Formula	Symmetry	Case	Functional	Remark	Vacuum work function [eV]	experimental value
monoclinic IrRu2	C2/m	(001) facet, 6.2 Å film	GGA-PBE	-	5.0	-
ScVGe4	F222	(110) surface, 6.6 Å film	LDA	-	4.6	-
Ta2AsP	Imm2	(010) surface, 6.8 Å film	r²SCAN	-	4.9	-
rhombohedral AlCu4	R-3m	(10-11) facet, 9.2 Å film	GGA-PBE	-	4.2	-
NiGe	-	(001) film, about 12 Å thick	GGA-PBE	-	4.4	-
2H-TaS2	P63/mmc	sheet, 4 layers	GGA-PBE	-	6.0	TaS2 (P63/mmc): work function = 5.6 eV
Ga2MnS4	-	substitutional Cu on the Mn site in a sheet, 1 in 4	GGA-PBE	doubtful	5.8	-
L1₁-ordered CuPt	-	(10-10) facet, 6.3 Å film	GGA-PBE	-	5.1	-
orthorhombic ordered PtGe0.5Si0.5	Pmn2_1	(100) facet, 7.3 Å film	RPBE	-	4.6	-
tetragonal BiAlW	I4mm	(100) facet, 3.5 Å film	WC	doubtful: the cells may differ in a second way, such as a distortion that only some of them made, so their differences needn't come from the stated change	4.2	-
nickeline (NiAs)	-	(11-20) facet, 5.4 Å film	GGA-PBEsol	-	4.9	-
hexagonal RuMo	P-6m2	(11-20) facet, 8.2 Å film	optB88-vdW	-	4.2	-
WMoTe4	Pm	sheet, 1 layer	LDA	-	4.6	-
W6C5	C2/m	(110) surface, 8.7 Å film	r²SCAN	-	4.3	-
monoclinic AlAg	P2/m	(100) facet, 3.7 Å film	PBE+D3	-	4.0	-
IrSi	-	(100)-cut slab, about 8 Å thick, with C for the outermost Si	GGA-PBE	-	5.2	-
monoclinic PtIrGeSi	P2_1/m	(010) facet, 3.7 Å film	GGA-PBE	-	4.6	-
C54 TiSi2	Fddd	(001) surface, 4.3 Å film	GGA-PBE	-	3.9	TiSi2 (Fddd): work function = 3.95 eV
orthorhombic MoWTa	Fmm2	(100) facet, 4.8 Å film	GGA-PBE	-	4.0	-
orthorhombic NiCoB2	Pmn2_1	(100) facet, 8.9 Å film	LDA	-	5.5	-
Mo	Im-3m	(001) surface, 9.4 Å film	LDA	-	4.2	work function = 4.4 eV (single crystal, (001) face)
In6TeSe3S2	-	substitutional I on the S site in a sheet, 1 in 6	r2SCAN+D3(BJ)	doubtful	3.9	-
orthorhombic WNb	Cmme	(010) facet, 4.5 Å film	GGA-PBEsol	-	4.6	-
Co2Cu	P2/m	(001) surface, 18.2 Å film	r²SCAN	-	4.9	-